DFT results

At the HSE06 level, the V_{Ni}[0] defect (site 3 of 3) in Ni3 Pd1 Se6 (R3) (supercell size: 30 atoms) shows a D(E) averaged from about 0.4 eV below to about 0.4 eV above EF of 0.421 states/eV per atom.

According to r²SCAN+rVV10, the B_{i}[0] defect in Au1 Co2 Se4 (I41/amd) (supercell size: 28 atoms) has a D(E) averaged from about 0.4 eV below to about 0.4 eV above EF of 0.327 states/eV per atom.

According to TM, the Sc_{Pd} defect (site 1 of 2) in TiAl3-type TaPd3 (substitution level 1/27) has a D(E) averaged from about 0.4 eV below to about 0.4 eV above EF of 0.465 states/eV per atom.

At the LDA level, Ti4ZnN3 (P63/mmc) shows a D(E) averaged from about 0.4 eV below to about 0.4 eV above EF of 0.464 states/eV per atom.

At the GGA-PBEsol level, the B_{C} defect (site 8 of 8) in C4 Hf1 Nb1 V2 (R3m) (4.17% B-doped) shows a D(E) averaged from about 0.4 eV below to about 0.4 eV above EF of 0.409 states/eV per atom.

According to r²SCAN, a neutral Al interstitial in HfRh2Al5 (I4/mmm) (40-atom cell) has a D(E) averaged from about 0.4 eV below to about 0.4 eV above EF of 0.312 states/eV per atom.

According to SOGGA, the Cd_{Ga} defect in Ga2 La1 Y1 (P4/mmm) (substitution level 1/16) has a D(E) averaged from about 0.4 eV below to about 0.4 eV above EF of 0.588 states/eV per atom.

At the HISS level, the V_{O}[0] defect (6-fold site) in Al1 Mg6 O8 (Fm-3m) (supercell size: 60 atoms) shows a D(E) averaged from about 0.4 eV below to about 0.4 eV above EF of 0.397 states/eV per atom.

At the SCAN+rVV10 level, the V_{In}[0] defect in In2 Se1 Te1 (R-3m) (supercell size: 28 atoms) shows a D(E) averaged from about 0.4 eV below to about 0.4 eV above EF of 0.395 states/eV per atom.

At the r²SCAN+rVV10 level, Heusler TiCo2Al shows a D(E) averaged from about 0.4 eV below to about 0.4 eV above EF of 0.343 states/eV per atom, a spin polarization ratio near the Fermi energy of 86.31 % and a max. atomic spin moment ms of 0.814 μ_B. In the lab, it shows an ordered moment of 0.35 μB (for Co).

According to GGA-PBEsol, the V_{Sc}[0] defect (14-fold site) in Al1 Sc4 Zn3 (R-3m) (supercell size: 32 atoms) has a D(E) averaged from about 0.4 eV below to about 0.4 eV above EF of 0.785 states/eV per atom.

According to r²SCAN, the Mn_{Ni} defect (4-fold site) in trinickel tetrasulfide (I41/amd) (substitution level 1/12) has a D(E) averaged from about 0.4 eV below to about 0.4 eV above EF of 0.554 states/eV per atom.

At the rev-vdW-DF2 level, the V_{Pd}[0] defect (14-fold site) in Al1 Ca1 Ga2 Pd4 (R-3m) (supercell size: 32 atoms) shows a D(E) averaged from about 0.4 eV below to about 0.4 eV above EF of 0.380 states/eV per atom.

According to GGA-PBEsol, Cu1 Pd1 Pt1 Sn1 (I-4m2) has a D(E) averaged from about 0.4 eV below to about 0.4 eV above EF of 0.373 states/eV per atom.

According to HSE06, the V_{Ga}[0] defect (next to 1 In, 1 P and 2 Sb) in Ga3 In3 P4 Sb2 (P1) (supercell size: 36 atoms) has a D(E) averaged from about 0.4 eV below to about 0.4 eV above EF of 0.219 states/eV per atom.

According to r²SCAN, Pd substituting for Rh in Mg5RhAg (P4/mmm) (1 in 4) has a D(E) averaged from about 0.4 eV below to about 0.4 eV above EF of 0.394 states/eV per atom.

According to GGA-PBEsol, the Ga_{Ge}[0] defect in Ga3 Ge1 Sr4 (Pmm2) (supercell size: 32 atoms) has a D(E) averaged from about 0.4 eV below to about 0.4 eV above EF of 0.733 states/eV per atom.

According to N12, the Cl_{F} defect (2-fold site) in Ag5 Ca1 F8 (I-4) (substitution level 1/16) has a D(E) averaged from about 0.4 eV below to about 0.4 eV above EF of 0.384 states/eV per atom.

At the vdW-DF2 level, Al2 Mg1 Si2 Sr1 (P-3m1) shows a D(E) averaged from about 0.4 eV below to about 0.4 eV above EF of 0.299 states/eV per atom and a mixing energy relative to SrMgSi4 and SrMgAl4 in the P6/mmm structure of -105.3 meV/atom.

According to r²SCAN, L12 Fe3Ga (Pm-3m) has a D(E) averaged from about 0.4 eV below to about 0.4 eV above EF of 0.414 states/eV per atom, a spin polarization ratio near the Fermi energy of -46.72 % and a max. atomic spin moment ms of 2.519 μ_B. In experiments on Fe3Ga (Fm-3m), the ordered moment is 1.5 μB (for Fe, 298 K, site A).

At the LDA level, the W_{Co} defect in PdCoO2 delafossite (14.3% W-doped) shows a D(E) averaged from about 0.4 eV below to about 0.4 eV above EF of 0.522 states/eV per atom.

At the GGA-PBEsol level, Bi substituting for Ta in C15 TaV2 (Fd-3m) (25% Bi) shows a D(E) averaged from about 0.4 eV below to about 0.4 eV above EF of 1.047 states/eV per atom.

At the r²SCAN level, Cl3 Co1 Cu1 I1 (P1) shows a D(E) averaged from about 0.4 eV below to about 0.4 eV above EF of 0.610 states/eV per atom, a spin polarization ratio near the Fermi energy of -59.48 % and a max. atomic spin moment ms of 2.605 μ_B.

According to v2-sregTM, Ag substituting for Au in LaAuCu4 (F-43m) (1 in 4) has a D(E) averaged from about 0.4 eV below to about 0.4 eV above EF of 0.467 states/eV per atom.